Experiment gives KLuS2 (R-3m) an optical gap of 4.03 eV (at room temperature, by photoluminescence excitation, on Eu-doped single-crystalline platelets). Calculations on a potassium lutetium sulfide(112̄0) slab (#166) (8.0 Å film) with HSE06@PBE yield a calculated VBM–CBM gap of 3.7 eV.

With HSE06@PBE, we obtain for ordered Al₀.₇₅Ga₀.₂₅P (#215) a calculated VBM–CBM gap of 2.3 eV.

Calculations on H4 La1 Sc1 (#166) with PW91 yield a calculated VBM–CBM gap of 0.0 eV.

When bulk RbCl (NaCl type, Fm-3m) is measured, the band gap is 8.2 eV. Calculations on a rock-salt rubidium chloride(001) slab (13.1 Å film) with HSE06@PBE yield a calculated VBM–CBM gap of 6.1 eV.

With HSE03, we obtain for a 2D sheet of ordered SnS₀.₅Se₀.₅ (#11) (2 layers) a calculated VBM–CBM gap of 1.1 eV.

With HSE03, we obtain for InBNP (P3m1) a calculated VBM–CBM gap of 0.4 eV.

With AM05, we obtain for an Ag1 Al2 Cu2 Ni1(110) slab (#99) (8.6 Å film) a calculated VBM–CBM gap of 0.0 eV.

With HSE06@PBE, we obtain for a Sr2PbO4-type cadmium stannate(010) slab (5.0 Å film) a calculated VBM–CBM gap of 2.2 eV.

As measured, Ni3In (P63/mmc) has a band gap of 0 eV (a metal, no gap). Calculations on Ni3In (Pm-3m) with DFT (PBE) yield a calculated VBM–CBM gap of 0.0 eV.

Calculations on a 2D sheet of Cl1 Hf2 P1 S2 (#6) (1 layer) with rev-vdW-DF2 yield a calculated VBM–CBM gap of 0.3 eV.

Calculations on Bi1 O10 P2 Sb1 (#2) with HSE06 hybrid DFT yield a calculated VBM–CBM gap of 2.7 eV.

Calculations on an ordered GaP₀.₅Sb₀.₅(112̄0) slab (#156) (8.1 Å film) with DFT (PBEsol) yield a calculated VBM–CBM gap of 1.0 eV.

With PBE+D3, we obtain for Cd1 H2 (#225) a calculated VBM–CBM gap of 0.0 eV.

With DFT (PBE), we obtain for antiperovskite Mn₃AgN a calculated VBM–CBM gap of 0.0 eV.

Calculations on thallium tetrafluoroaluminate (#123) with B3LYP yield a calculated VBM–CBM gap of 5.9 eV.

With HSE06 hybrid DFT, we obtain for B2NP (R3m) a calculated VBM–CBM gap of 1.0 eV.

With RPBE, we obtain for PZT 50/50 (#25) a calculated VBM–CBM gap of 2.4 eV.

Calculations on a (110)-oriented film of indium (about 15 Å thick, with Sb for the outermost In) with DFT (PBE) yield a calculated VBM–CBM gap of 0.0 eV.

With PW91, we obtain for vacancy-ordered double perovskite potassium hexabromoplatinate(IV) a calculated VBM–CBM gap of 1.1 eV.

Experiment gives WS2 (single layer 1H, P63/mmc) a band gap of 2.4 eV (monolayer, film). With LDA (VWN), we obtain for a sheet of WS2 (P63/mmc) (3 layers) a calculated VBM–CBM gap of 1.1 eV.

Calculations on Al3 In1 Mg2 O8 (#8) with DFT (PBEsol) yield a calculated VBM–CBM gap of 2.8 eV.

With DFT (PBEsol), we obtain for an As1 P1 Ti1 W1(010) slab (#44) (8.3 Å film) a calculated VBM–CBM gap of 0.0 eV.

Experimentally, bulk CdCl2 (R-3m) has a band gap of 6.4 eV (single crystal, near-normal-incidence reflectance). Calculations on a 2D sheet of cadmium chloride (#166) (1 layer) with DFT-LDA yield a calculated VBM–CBM gap of 3.7 eV.

Calculations on Mg2 O6 Si1 Sn1 (#146) with WC yield a calculated VBM–CBM gap of 3.5 eV.

With PBE+D3(BJ), we obtain for a 2D sheet of Cr1 Ge2 Mo1 Te6 (#146) (1 layer) (remark: doubtful: the gap is so narrow that the bands may be crossed or inverted) a calculated VBM–CBM gap of 0.1 eV.

With DFT-LDA, we obtain for C1 K2 Sn2 Te1 (#156) a calculated VBM–CBM gap of 0.0 eV.

Calculations on a Ni1 Si4 Ti1(112̄0) slab (#166) (3.6 Å film) with r2SCAN meta-GGA yield a calculated VBM–CBM gap of 0.0 eV.

Calculations on a 2D sheet of ordered FeS₀.₅Te₀.₅ (#11) (1 layer) with WC (remark: doubtful) yield a calculated VBM–CBM gap of 0.0 eV.

When Ga2AlN3 (alloy, P63mc) is measured, the band gap is 4.09 eV (film, photoluminescence peak). With DFT-LDA, we obtain for the (010) surface of Ga2AlN3 (Immm) (8.3 Å film) a calculated VBM–CBM gap of 0.8 eV.

In the lab, PbTe (Fm-3m) shows a band gap of 0.31 eV (direct). Calculations on rock-salt PbTe (Fm-3m) with DFT-LDA yield a calculated VBM–CBM gap of 0.7 eV.

As measured, bulk Nb2O5 (amorphous) has a band gap of 3.4 eV. With PBE0@PBE, we obtain for the (010) surface of Nb2O5 (Pmmn) (12.9 Å film) a calculated VBM–CBM gap of 3.8 eV.

With PBE+D3, we obtain for a 2D sheet of ordered Mg₀.₅Cd₀.₅Cl₂ (#12) (2 layers) a calculated VBM–CBM gap of 4.1 eV.